{"formula": "orthorhombic PdNiGe2", "sg": "No. 31", "xc": "PET-MAD-S 1.6 (machine-learned potential)", "volume per atom [Å3/atom]": 15}
{"formula": "monoclinic BaBiO3", "sg": "No. 12", "xc": "PBE+D3(BJ)", "volume per atom [Å3/atom]": 17, "experimental value": "volume 16.35 Å³/atom (diffraction)"}
{"formula": "trigonal Zr2S2SeTe", "sg": "No. 156", "xc": "LDA", "volume per atom [Å3/atom]": 23}
{"formula": "orthorhombic Ti2NbN3", "sg": "No. 71", "case": "+1.5% uniaxial strain along [100]", "xc": "GGA-PBE", "volume per atom [Å3/atom]": 10}